At the r2SCAN+D4 level, GeSbI in P3m1 shows a magnetic moment per atom of 0.0 μB/atom.
According to r2SCAN, ScAuCd in P-62m has a formation energy per atom of -0.6 eV per atom.
According to r2SCAN, Zr4GdC5 in P4/nmm, #129 has a shear modulus G of 128 GPa and an elastic modulus (E) of 312 GPa.
At the r2SCAN level, Ni3MnH in P63/mmc, #194 shows a formation energy per atom of -0.1 eV per atom.
When MnO2 (P42/mnm) is measured, the ordered moment is 2.34 μB (for Mn). At the r2SCAN+rVV10 level, beta-MnO2 in P42/mnm shows a maximum atomic magnetic moment μ_max of 2.38 Bohr magnetons, a volume magnetization μ0M of 0.00 T and an energy gain of the FM state over the most stable alternative spin configuration of -59.6 meV per magnetic atom.
According to PBEsol+DMFT at 600 K, paramagnetic, FeNa2O3 in C2/m, #12 (double counting: following, kelvin: 600) has a DMFT band gap in the paramagnetic phase of 0.8 eV, a largest long-lived local moment along one axis in paramagnetic DMFT of 3.9 Bohr magnetons and a largest instantaneous local magnetic moment along one axis from DMFT of 3.98 Bohr magnetons.
According to HSE06, LiLu2NbO6 in R3 has a volume of 12 Å³/atom.
According to r2SCAN+rVV10, Ta2NiSe2S3 in C2/m, #12 has a magnetic moment per atom of 0.0 μB/atom.
According to r2SCAN, Ag2SrSiS4 in I-42m has a volume of 22 Å³/atom.
According to r2SCAN, TiCrTl2Cl6 in C2/m, #12 has a crystal density of 4.56 g/cc and a cohesive energy of 3.45 eV per atom.
At the DD-r2SCANH with spin-orbit coupling level, Mg3CaSe4 in P3m1, #156 shows a calculated Eg of 2.5 eV.
According to PBE, Pd2LuSi in Pnma, #62 has a shear modulus G of 53.6 GPa and an elastic modulus (E) of 142 GPa.
At the r2SCAN+rVV10 level, ScCo2KS4 in P-3m1, #164 shows a maximum atomic magnetic moment μ_max of 2.27 Bohr magnetons, a volume magnetization μ0M of 0.00 T and an energy gain of the FM state over the most stable alternative spin configuration of -93 meV per magnetic atom.
According to r2SCAN, Ba2SiP4 in I-42d, #122 has a compression modulus of 53 GPa.
At the r2SCAN level, Si3PH6 in I213, #199 shows a volume of 45 Å³/atom.
At the r2SCAN level, Fe3NiCs4O8 in P-4, #81 shows a formation energy per atom of -1.7 eV per atom.
At the PBE level, LiHB2O4 in Pc, #7 shows a formation energy per atom of -2.1 eV per atom.
According to PBEsol+DMFT at 1200 K with a fixed double counting, paramagnetic, Co2MnNb in Fm-3m, #225 (double counting: fixed, kelvin: 1200) has a DMFT bandgap Eg in the PM phase of 0.0 eV, a largest long-lived local moment along one axis in paramagnetic DMFT of 3.5 Bohr magnetons and a largest instantaneous local magnetic moment along one axis from DMFT of 3.63 Bohr magnetons.
According to PBE, KCrCl3 in Pnma has a volume of 25 Å³/atom.
According to r2SCAN+rVV10, CsMnCu3As2 in P21/m has a magnetic moment per atom of 0.0 μB/atom.
At the r2SCAN level, Ir3LaSi2 in Imma, #74 (no spin) shows a formation energy per atom of -1.0 eV per atom.
According to r2SCAN, Cu2Ti2MgP4 in P-3m1, #164 has a shear modulus G of 66 GPa and an elastic modulus (E) of 167 GPa.
At the r2SCAN+U level, paraelectric hexagonal ScMnO3 shows a volume of 11 Å³/atom.
At the r2SCAN level, Mn3Na4H2S6 in Cm, #8 shows a maximum atomic magnetic moment μ_max of 4.08 Bohr magnetons, a volume magnetization μ0M of 0.18 T and an energy gain of the FM state over the most stable alternative spin configuration of -366 meV per magnetic atom.